Calculated properties

Formula	Space group	Case	Functional	Volume [Å3/atom]	measured
TaSSe	C2	-	PBE+D3(BJ)	20.4	-
GaB2P3	Cmc21	+2.4% biaxial strain in the (100) plane	PBEsol	14.8	-
AlB2-type ScB2	P6/mmm	-0.5% axial strain in the [1-100] direction	PBE	10.0	unstrained ScB2 (P6/mmm): volume 10.08 Å³/atom (diffraction)
L12 AuAg3	-	-	PET-OMat-S (machine-learned potential)	17.8	-
CoCu	R-3m	-	PBEsol	10.9	-
Au2PTe3I2	Pm	(001)-plane biaxial strain: +1%	PBE	30.9	-
γ-InSe	R3m	-0.8% uniaxial strain along [11-20]	PBE+D3(BJ)	29.2	-
ZrTiSi2	P2_1/m	-	PET-OMat-S (machine-learned potential)	16.4	-
Hg2PI	R3m	+1.2% axial strain in the [11-20] direction	PBE+D3(BJ)	31.9	-
InAlO3	R32	(0001)-plane biaxial strain: +1%	revPBE+D3(BJ)	10.9	-
L10 TiGa	P4/mmm	-	r2SCAN	15.4	-
GaAlN2	P3m1	-2% axial strain in the [1-100] direction	PET-MAD-S 1.6 (machine-learned potential)	10.8	-
hcp Zn	P6_3/mmc	-	PET-OMAD-S (machine-learned potential)	14.0	volume 15.21 Å³/atom (diffraction)
Hf2MnGa2Si	Pbcm	-	PBE	17.1	-
HfZrN2F2	P-4m2	-	PBEsol	11.2	-
InGaPSb	R3m	+1.5% uniaxial strain along [11-20]	SevenNet-l3i5 (machine-learned potential)	28.4	-
γ-TiCu	P4/nmm	-	MS2	14.0	volume 14.22 Å³/atom (diffraction)
AlBN2	P3m1	(0001)-plane biaxial strain: -3%	PET-OMAD-S (machine-learned potential)	7.8	-
SnSi11	C222	(001)-plane biaxial strain: -1.6%	r2SCAN	15.9	-
pyrite-type PdSb2	-	-	CHGNet 0.3.0 (machine-learned potential)	23.6	volume 22.45 Å³/atom (diffraction)
TiZr2O6	Immm	-	rigid-ion Morse (force field)	10.7	-
Sc3CdB	Pm-3m	at p = 6 GPa	PBEsol	18.8	-
B2 TiRu	-	-	PET-OMat-S (machine-learned potential)	14.6	volume 14.47 Å³/atom (diffraction)
PdNiAs	P-62m	-	PET-MAD-S 1.6 (machine-learned potential)	13.8	-